First-principles data

Zr4Te3Se5 (Pm) by HSE06 hybrid DFT → calculated band-gap energy 0.60 eV
Cd3SnS3Te (Amm2, orthorhombic), on the lattice of Pb3SnS3Te by DFT (PBEsol) → density of electronic states g(E) within roughly 0.2 eV on either side of the Fermi level 0.092 states/eV per atom
Zr4TaC5 (I4/m, tetragonal) by r2SCAN+SOC → E_f -1.03 eV per atom
CuCoAl (P-62m) by SevenNet-l3i5 (machine-learned potential) (remark: without LO-TO splitting) → maximum zone-center phonon frequency (no LO-TO splitting) 356 cm^-1
Mg3Y2Lu2Co2 (P2/m) by r2SCAN+rVV10 → density of electronic states g(E) within roughly 0.4 eV on either side of the Fermi level 0.812 states/eV per atom
Li4HF3 (Pm-3m, cubic) by WC → C44 59.05 GPa, Poisson's ratio (Voigt–Reuss–Hill average) 0.175, aggregate compressional wave velocity VP 7.747 km/s, polycrystalline shear wave velocity 4.863 km/s, elastic-constant Debye temperature TD 791.1 K
LaNi2TaO6 (R3, rhombohedral) by r2SCAN meta-GGA → elastic-constant Debye temperature TD 415.8 K
arsenopyrite-type RhSb2, -2.4% uniaxial strain along [100] by CAM-B3LYP (remark: doubtful) → calculated band-gap energy 2.46 eV
Nb2O5 (P-1, triclinic), at 12 GPa by r2SCAN+rVV10 → orientationally averaged effective hole mass (harmonic average) 1.075 m₀
AgF2H (R-3m), -1% biaxial strain in the (0001) plane by rSCAN (remark: doubtful) → orientationally averaged effective hole mass (harmonic average) 6.356 m₀
OsSe4 (C2/m) by DFT (PBEsol) → E_f -0.05 eV per atom
VPt (Pm-3m, cubic), on the lattice of TiPt by r2SCAN meta-GGA → k (589 nm) 3.280
Y2OsPt3Si4 (P-4m2) by SevenNet-l3i5 (machine-learned potential) → bulk modulus B 168 GPa
Hf4NbWN6 (Amm2, orthorhombic) by r2SCAN meta-GGA → mass per unit volume 13.33 g/cm³, average distance from each atom to its closest neighbor 2.216 Å, a-axis length 5.520 Å, lattice constant b 9.182 Å, lattice constant c 5.284 Å, W-site bond length averaged over the 6 nearest neighbours 2.209 Å
PSe2 (R-3m, rhombohedral) by DFT-LDA → density of electronic states g(E) within roughly 0.2 eV on either side of the Fermi level 0.440 states/eV per atom
FePt3B4 (Pmm2, orthorhombic) by MACE-MPA-0 (machine-learned potential) → wavenumber of the lowest-lying optical phonon at the Brillouin zone centre (negative if imaginary) -166.4 cm^-1
LaScAl2O6 (P-3m1, trigonal), +1% uniaxial strain along [11-20] by optB88-vdW → cell volume per atom 12.2 Å3/atom
TiWNi2Si4 (P2/m, monoclinic) by LAK (remark: doubtful: it includes the strain energy of another functional's geometry) → E_f -0.20 eV per atom
CdS (R3m, rhombohedral), at 6 GPa by HSE06 hybrid DFT → ΔV/V -8.050 %
WNi2 (C2/m, monoclinic) by HSE06 hybrid DFT → elastic-constant Debye temperature TD 394.4 K
VSn2 (P6_422, hexagonal), on the lattice of NbSn2 by DFT (PBEsol) → average distance from each atom to its closest neighbor 2.896 Å, V-site bond length averaged over the 10 nearest neighbours 3.003 Å
InAlNSb (P2_1/m, monoclinic) by PET-OMat-S (machine-learned potential) → cell volume per atom 20.2 Å3/atom
InBr (Cmcm, orthorhombic) by DFT (PBEsol) → a-axis length 4.468 Å, lattice constant b 11.99 Å, lattice constant c 4.479 Å, mass per unit volume 5.389 g/cm³, average distance from each atom to its closest neighbor 2.981 Å, shortest Br nearest-neighbour distance 2.981 Å; vs observed: a = 4.46, b = 12.39, c = 4.73 Å (diffraction, on the paper's own axes), density 4.96 g/cm³ (orthorhombic)
V4TiC5 (R-3m, rhombohedral), at 6 GPa by r2SCAN meta-GGA → cell volume per atom 9.0 Å3/atom
IrAsO2F6 (Cmmm, orthorhombic) by r2SCAN+D3(BJ) → E_f -1.31 eV per atom
Ta3WB4 (Pm, monoclinic) by DFT (PBEsol) → calculated band-gap energy 0.00 eV
Pb4STe3 (P4/mmm, tetragonal), -1% uniaxial strain along [001] by HSE06 hybrid DFT → cell volume per atom 32.4 Å3/atom
Mg5HgS4Se2 (P3m1), -4.5% biaxial strain in the (11-20) plane, other dimensions held by DFT (PBEsol) → orientationally averaged effective hole mass (harmonic average) 0.581 m₀, median energy of optical excitations 6.246 eV, strain energy 38.65 meV per atom, mean in-plane stress (negative in compression) -5.858 GPa
In2Ga2SSe3 (Pm, monoclinic) by PET-OMAD-S+D3(BJ) (machine-learned potential) → E_f -0.50 eV per atom
AgAuB2S4 (I-4, tetragonal) by HSE06 hybrid DFT → cell volume per atom 16.0 Å3/atom
PtCo3 (Pm-3m, cubic) by r2SCAN meta-GGA (remark: doubtful) → Fermi-surface average of vF 3.855 10⁵ m/s
Nb2Ag (P4/nmm, tetragonal) by DFT (PBEsol) → density of electronic states g(E) within roughly 0.2 eV on either side of the Fermi level 0.824 states/eV per atom